DFT results

Q: What does DFT-PBE give for LiNi2S4 in Fd-3m, cubic?
A: The calculated band gap Eg is 0.00 eV.

Q: What does PBE0@PBE give for NaLiC2 in C2/c, monoclinic ((001) biaxial strain, ε = +0.75%)?
A: The calculated band gap Eg is 5.50 eV.

Q: What does HSE06@PBE give for Cs3ZnBr5 in I4/mcm, tetragonal ((001) biaxial strain, ε = -4.5%)?
A: The calculated band gap Eg is 4.95 eV.

Task: estimate the DFT (LDA) result for GeSb2S2Te2 in Cm (at 0.5 GPa) (remark: doubtful: the gap is so narrow that the bands may be crossed or inverted).
Answer: calculated band gap Eg 0.02 eV

Q: What does PBE+D3(BJ) give for AgAu3O2 in R-3m, rhombohedral?
A: The calculated band gap Eg is 0.78 eV.

Task: estimate the DFT-PBEsol result for Al2PAs in R3m, rhombohedral ((0001) biaxial strain, ε = +3%).
Answer: calculated band gap Eg 1.20 eV

Task: estimate the DFT-HSE06 result for Rb2AuAlF6 in Fm-3m.
Answer: calculated band gap Eg 3.29 eV

Q: What does HSE06@PBE give for HfZr3O8 in C222 (-1.5% biaxial strain in the (100) plane)?
A: The calculated band gap Eg is 5.94 eV.

Q: What does DFT-HSE06 give for CdHgSeTe in P3m1, trigonal?
A: The calculated band gap Eg is 0.23 eV.

Task: estimate the DFT-PBEsol result for Y2O3 in P6/mmm (started as P-62m).
Answer: calculated band gap Eg 1.76 eV
In experiments on Y2O3 (Ia-3), the band gap is 5.5 eV.

Q: What does DFT-PBE give for KVH3 in Pm-3m?
A: The calculated band gap Eg is 1.53 eV.

Task: estimate the HSE06@PBE result for Mo2S3Se in P3m1, trigonal.
Answer: calculated band gap Eg 1.18 eV
Experimentally, Mo2S3Se (alloy, P63/mmc) has an optical gap of 1.79 eV (1 layer, photoluminescence).